Calculated properties

LDA gives rhombohedral LiAuTaBr6 [R3, no. 146] an electronic density of states near the Fermi level (within about 0.2 eV) of 0.621 states/eV per atom.

PBEsol predicts that monoclinic TiWO5 [Pm, no. 6] (P = 2.5 GPa) has a m_h* (harmonic average over directions) of 1.883 m0.

MACE-MPA-0 (machine-learned potential) predicts that tetragonal DyNbS4 [I-4m2, no. 119] (P = 3 GPa) has a volume of 24 A^3/atom.

PBE gives orthorhombic BaY2MnO5 [Immm, no. 71] a magnetic moment per atom of 0.5 Bohr magnetons per atom.

PBE gives rhombohedral Sc2LuAlO6 [R3, no. 146] a volume of 12 A^3/atom.

PBE+D3(BJ) predicts that tetragonal Al3P2As [I-4m2, no. 119] has a volume of 21 A^3/atom.

r2SCAN gives orthorhombic MoW2O9 [Cmmm, no. 65] (uniaxial [001] strain of +3%) an a-axis length of 7.368 Å, a b-axis length of 12.75 Å, a cell length c of 3.909 Å, a ρ_calc of 5.497 g/cc, a mean NN distance of 1.910 Å and a shortest Mo–neighbor distance in the first coordination shell of 1.894 Å.

PBE0@PBE gives monoclinic SnSi11 [Cm, no. 8] a calculated bandgap of 1.5 eV.

MACE-MPA-0 (machine-learned potential) gives orthorhombic Ga4P3As [Amm2, no. 38] a wavenumber of the lowest-lying optical phonon at the Brillouin zone centre (negative if imaginary) of 74.42 cm-1.

r2SCAN gives monoclinic NbW2Mo [Pm, no. 6] (uniaxial [100] strain of -0.75%) an a-axis length of 2.742 Å, a b-axis length of 4.524 Å, a cell length c of 5.322 Å, a ρ_calc of 14.21 g/cc, a mean NN distance of 2.742 Å and a shortest Mo–neighbor distance in the first coordination shell of 2.742 Å.

HSE06@PBE predicts that Be2SeS [P-4m2] has a calculated smallest valence-to-conduction band gap at the same k-point of 3.648 eV.

PBE predicts that tetragonal Fe3Co2Pd [P4/mmm, no. 123] (in the unit cell of Fe3Co2Ni) has an electronic density of states near the Fermi level (within about 0.2 eV) of 0.986 states/eV per atom, a spin polarization near E_F of -70.33 % and a highest spin magnetic moment among all atomic sites of 2.799 μB.

HSE06@PBE predicts that hexagonal MgY2Te4 [P-6m2, no. 187] (biaxially strained by +2% in the (0001) plane, cell otherwise fixed) has a calculated smallest valence-to-conduction band gap at the same k-point of 1.998 eV.

PBEsol gives a 2D slab of SiP (both in-plane lattice constants changed by -1%) an ionisation energy of 5.7 eV.

RPBE gives Ta3Ga2 [P4/mbm] an electronic density of states near the Fermi level (within about 0.2 eV) of 0.320 states/eV per atom.

AM05 gives zincblende AlN a volume of 11 A^3/atom. In experiments on AlN (P63mc), the volume is 10.43 Å³/atom (diffraction).

revTPSS gives cubic MnTe [Fm-3m, no. 225] (remark: not the ground state; doubtful) an electronic density of states near the Fermi level (within about 0.2 eV) of 0.494 states/eV per atom and a mean Fermi speed of 5.859 10⁵ m/s.

PW91 gives tetragonal Bi2TiAlO6 [P4/mmm, no. 123] an electronic density of states near the Fermi level (within about 0.2 eV) of 0.292 states/eV per atom.

PBEsol predicts that trigonal TiNbAlC [P-3m1, no. 164] (uniaxial [1-100] strain of +2.4%) has a volume of 14 A^3/atom.

PET-MAD-S 1.6 (machine-learned potential) gives rhombohedral Sn3GeSi [R3m, no. 160] a heat of formation of 0.1 eV/atom.

PBEsol gives monoclinic ZrMo5N6 [C2/m, no. 12] (+1% equibiaxial strain in (010)) a longest Zr bond length in the first coordination shell of 2.248 Å and a strain along the (010) plane normal of -0.705 %.

PBEsol predicts that hexagonal LiSrP [P-62m, no. 189] has a wavenumber of the lowest-lying optical phonon at the Brillouin zone centre (negative if imaginary) of 99.01 cm-1.

PBE gives a sheet of V2MoReS8 (+4.5% uniaxial strain in its plane, at right angles to a shortest lattice vector, other dimensions held) a mean NN distance of 2.375 Å, a vertical height h between the lowest and highest atoms of 3.002 Å, a shortest S–neighbor distance in the first coordination shell of 2.353 Å and a longest S bond length in the first coordination shell of 2.433 Å.

LDA predicts that In2SeS [P-3m1] has an electron band mass of 0.07 m0.

SevenNet-0 (machine-learned potential) predicts that HfZrCSe [R3m] has a volume of 16 A^3/atom.

LDA gives rocksalt HfN a volume of 11 A^3/atom. Experiment gives HfN (Fm-3m) a volume of 11.53 Å³/atom (diffraction).

PBEsol gives ε-Lu2S3 (uniaxial [11-20] strain of +2%) a calculated smallest valence-to-conduction band gap at the same k-point of 2.575 eV.

HSE06@PBE predicts that GaAlO3 [Cm] has a calculated bandgap of 5.1 eV. Experimentally, GaAlO3 (alloy, R-3c) has a band gap of 6.45 eV (film, XPS energy-loss onset).

r2SCAN gives Si2GeO6 [C222] (+2% biaxial strain in the (001) plane) an electron band mass of 0.53 m0.

rev-vdW-DF2 gives a 2D slab of PtSSe (both in-plane lattice constants changed by +0.8%) (remark: doubtful) an ionisation energy of 5.7 eV.

PBE predicts that trigonal TiS2 [P-3m1, no. 164] (+1% equibiaxial strain in (0001)) has a calculated bandgap of 0.0 eV. Measurements on unstrained TiS2 (P-3m1) find a band gap of 0.2 eV (approximate, degenerate semiconductor).

LDA predicts that C14 ScFe2 [P63/mmc] (-2% biaxial strain in the (10-10) plane) has an electronic density of states near the Fermi level (within about 0.4 eV) of 0.910 states/eV per atom, a spin polarization near E_F of 3.04 % and a highest spin magnetic moment among all atomic sites of 1.587 μB.